First-principles data

In2S3 (indium sulfide) [R-3m], (0001) plane strained biaxially by +1.5% by PET-OMat-S+D3(BJ) (machine-learned potential) (remark: without LO-TO splitting) => maximum zone-center phonon frequency (no LO-TO splitting) 279 cm⁻¹; vs experimental value: unstrained In2S3 (tetragonal defect spinel, I41/amd): highest zone-centre phonon 367 cm⁻¹ (Raman scattering)
δ-AuSn, uniaxial strain ∥ [11-20]: -2% by GGA-PBEsol (remark: without LO-TO splitting) => maximum zone-center phonon frequency (no LO-TO splitting) 160 cm⁻¹
In3GaSe3S [P3m1], at a pressure of 2 GPa by PET-OMat-S+D3(BJ) (machine-learned potential) (remark: without LO-TO splitting) => maximum zone-center phonon frequency (no LO-TO splitting) 284 cm⁻¹
ordered SnS0.5Se0.5 [P4/mmm], +1.6% [100] uniaxial strain, lateral dimensions fixed by GGA-PBE (remark: without LO-TO splitting) => maximum zone-center phonon frequency (no LO-TO splitting) 92 cm⁻¹
Ti2TaMoAl12 [P4/mmm] by PET-OMat-S (machine-learned potential) (remark: without LO-TO splitting) => maximum zone-center phonon frequency (no LO-TO splitting) 360 cm⁻¹
gamma-indium monoselenide, at a pressure of 1.5 GPa by PBE+D3(BJ) (remark: without LO-TO splitting) => maximum zone-center phonon frequency (no LO-TO splitting) 230 cm⁻¹; vs experimental value: InSe (gamma (layered), R3m) at ambient pressure: highest zone-centre phonon 227 cm⁻¹ (Raman)
PdTe2 (palladium ditelluride) [P-3m1], shear strain of +1.12% between the [1-100] and [0001] directions by optB88-vdW (remark: without LO-TO splitting) => maximum zone-center phonon frequency (no LO-TO splitting) 176 cm⁻¹
gahnite (zinc aluminate) by GGA-PBEsol (remark: without LO-TO splitting) => maximum zone-center phonon frequency (no LO-TO splitting) 755 cm⁻¹; vs experimental value: highest zone-centre phonon 758 cm⁻¹ (single crystal, Raman)
Ca3SiSe [Imma], (001) plane strained biaxially by -3% by MACE-MPA-0+D3(BJ) (machine-learned potential) (remark: without LO-TO splitting) => maximum zone-center phonon frequency (no LO-TO splitting) 261 cm⁻¹
YCd2InO5 [P63/mmc] by GGA-PBEsol (remark: without LO-TO splitting) => maximum zone-center phonon frequency (no LO-TO splitting) 556 cm⁻¹
B2 CoFe [Pm-3m], at 4.5 GPa by GGA-PBEsol (remark: without LO-TO splitting) => maximum zone-center phonon frequency (no LO-TO splitting) 265 cm⁻¹
AgCuAl2 [Pmm2] by EAM (force field) (remark: doubtful: it relaxed to a cell whose proportions differ from the given one's by over 8%; without LO-TO splitting) => maximum zone-center phonon frequency (no LO-TO splitting) 304 cm⁻¹
SnGeO4 [Cmmm], +1.5% uniaxial strain along [100], other dimensions held by rigid-ion Morse (force field) (remark: without LO-TO splitting) => maximum zone-center phonon frequency (no LO-TO splitting) 897 cm⁻¹
C (carbon) [Fd-3m], uniaxial strain ∥ [001]: -3% by DFT-LDA (remark: without LO-TO splitting) => maximum zone-center phonon frequency (no LO-TO splitting) 1367 cm⁻¹; vs experimental value: unstrained C (diamond, Fd-3m): highest zone-centre phonon 1332 cm⁻¹ (single crystal, T2g, Raman)
Zr3Sn [Fm-3m], using the Ti3Sn cell parameters by r²SCAN (remark: without LO-TO splitting) => maximum zone-center phonon frequency (no LO-TO splitting) 239 cm⁻¹
InS [C2/m] by PET-MAD-S 1.6+D3(BJ) (machine-learned potential) (remark: without LO-TO splitting) => maximum zone-center phonon frequency (no LO-TO splitting) 304 cm⁻¹; vs experimental value: InS (Pnnm): highest zone-centre phonon 317.6 cm⁻¹ (single crystal, 300 K, Raman scattering)